orthorhombic TaKSiO5 [Pna2_1] by r2SCAN → density 4.64 g/cm³, energy above competing phases 5 meV/atom, cohesive energy 6.45 eV/atom
TlICl [I4/mmm] by r2SCAN+rVV10 → density 5.69 g/cm³, cohesive energy 2.50 eV/atom
LiBeH3 [C2] by r2SCAN → volume 9.1 Å³/atom [lab value: LiBeH3 (Pnma): volume 6.30 Å³/atom (diffraction)]
Tl2TiF6 [P-3m1] by a calculation of effective masses (r2SCAN on HSE06's structure, without spin-orbit coupling) → mean hole mass 1.68 mₑ, density-of-states mass of the electrons 16.66 mₑ, electron mass in the lightest direction 12.18 mₑ, electron mass in the heaviest direction 46.64 mₑ, electrons' distance to the next band at their edge 0.03 eV, density-of-states mass of the holes 5.10 mₑ
orthorhombic AlLiSi2S6 [Fdd2] by r2SCAN → density 2.09 g/cm³, energy above competing phases 63 meV/atom, cohesive energy 4.21 eV/atom
Li2GeI4 [Imma] by at 0 K, the Pockels tensor → largest clamped Pockels coefficient r 0.00 pm/V, clamped n³r over the permittivity along the field in the best direction 0.00 pm/V, largest clamped n³r 0.00 pm/V
MoPtGe [Pnma] by r2SCAN → density 13.23 g/cm³, energy above competing phases 172 meV/atom, cohesive energy 5.24 eV/atom, states at Fermi level 0.53 per eV per atom
kermesite (antimony oxysulfide) [P-1] by r2SCAN+D4 → volume 21.8 Å³/atom [lab value: volume 22.01 Å³/atom (diffraction)]
orthorhombic ordered InOI0.5Cl0.5 [Pmm2] by r2SCAN+rVV10 → holes' distance to the next band at their edge 2.18 eV, electrons' least distance to the next band, among the states near their edge 2.37 eV, holes' least distance to the next band, among the states near their edge 1.65 eV, mean electron mass within the layers 0.28 mₑ
tetragonal Sn2Cu2Th [P4/nmm] by r2SCAN → formation energy -0.37 eV/atom
rhombohedral ScTlTe2 [R-3m], temperature: 600, bands: hse06, carriers: electrons, doping: 19 by phonons at Γ and the response to a field (r2SCAN+rVV10) → static permittivity, as AMSET was given it 24.7, polar phonon's effective energy 18 meV
cubic In3Lu3SiF22 [Fm-3m] by r2SCAN, of the electrons alone, at long wavelengths → refractive index 1.415, birefringence 0.000